## CuCoMg [P-4m2]
r2SCAN meta-GGA results
magnetic moment: 0.52 Bohr magnetons per atom

## RuB [P63/mmc]
r2SCAN meta-GGA results
magnetic moment: 0.00 Bohr magnetons per atom

## Zr6Si [C2/m]
r2SCAN meta-GGA results
magnetic moment: 0.00 Bohr magnetons per atom

## CoCa2H4 [I4/mmm]
r2SCAN meta-GGA results
magnetic moment: 0.00 Bohr magnetons per atom

## RuY3Sb4 [P-3m1]
r²SCAN+rVV10 results
remark: the magnetic order is undecided
magnetic moment: 0.01 Bohr magnetons per atom

## HfGaScO5 [Pm]
r2SCAN meta-GGA results
magnetic moment: 0.00 Bohr magnetons per atom

## Ni2Bi2O5 [P21/c]
r²SCAN+U+rVV10 results
magnetic moment: 0.00 Bohr magnetons per atom

## BiPtAc [P63/mmc]
r2SCAN meta-GGA results
magnetic moment: 0.00 Bohr magnetons per atom

## Sn3CrP4 [P21]
r²SCAN+rVV10 results
remark: the magnetic order is undecided
magnetic moment: 0.28 Bohr magnetons per atom

## CrMnLiO4 [P3121]
r²SCAN+U results
magnetic moment: 0.00 Bohr magnetons per atom

## NiF2 [Pbcn]
r²SCAN+rVV10 results
magnetic moment: 0.00 Bohr magnetons per atom

## CoMnB3 [Cmcm]
r2SCAN meta-GGA results
magnetic moment: 0.00 Bohr magnetons per atom

## NbMoMn4InSn [P4/mmm]
r2SCAN meta-GGA results
magnetic moment: 1.39 Bohr magnetons per atom

## Ni4CoGeTe2 [R-3m]
r2SCAN meta-GGA results
magnetic moment: 0.00 Bohr magnetons per atom

## MnSr2OS3 [P1]
r2SCAN meta-GGA results
magnetic moment: 0.00 Bohr magnetons per atom

## IrCu4O4 [Pmm2]
r2SCAN meta-GGA results
remark: the magnetic order is undecided
magnetic moment: 0.01 Bohr magnetons per atom

## CoBaTe3 [Pbcm]
r2SCAN meta-GGA results
magnetic moment: 0.00 Bohr magnetons per atom

## rock-salt LaSe
r2SCAN meta-GGA results
magnetic moment: 0.00 Bohr magnetons per atom

## CoSr5P4 [Cmmm]
r2SCAN meta-GGA results
magnetic moment: 0.00 Bohr magnetons per atom

## perovskite ZrBaS3
r²SCAN+rVV10 results
magnetic moment: 0.00 Bohr magnetons per atom

## AlAuSi2 [R-3m]
r2SCAN meta-GGA results
magnetic moment: 0.00 Bohr magnetons per atom

## Co2NaO4 [P21/m]
r²SCAN+U results
magnetic moment: 0.00 Bohr magnetons per atom

## Ir2O2F3 [Imm2]
r2SCAN meta-GGA results
remark: the magnetic order is undecided
magnetic moment: 0.14 Bohr magnetons per atom

## InZnMgCuSe4 [I-4]
r²SCAN+rVV10 results
magnetic moment: 0.00 Bohr magnetons per atom

## MnP-type PtGe
r2SCAN meta-GGA results
magnetic moment: 0.00 Bohr magnetons per atom

## Th2TcMn3 [R-3m]
r2SCAN meta-GGA results
magnetic moment: 0.56 Bohr magnetons per atom

## CBi [P2]
r²SCAN+rVV10 results
magnetic moment: 0.00 Bohr magnetons per atom

## Pd2Fe [I4/mmm]
r2SCAN meta-GGA results
magnetic moment: 1.30 Bohr magnetons per atom

## InAlSnO5 [Cc]
r²SCAN+rVV10 results
magnetic moment: 0.00 Bohr magnetons per atom

## ErNi4B [P6/mmm]
r2SCAN meta-GGA results
remark: 4f moments left out
magnetic moment: 0.00 Bohr magnetons per atom
measured: saturation moment per atom 1.283 μB (polycrystal, magnetization)

## t-ZrO2
r²SCAN+rVV10 results
magnetic moment: 0.00 Bohr magnetons per atom

## YFeC [P42/mmc]
GGA-PBEsol results
remark: the magnetic order is undecided
magnetic moment: 0.37 Bohr magnetons per atom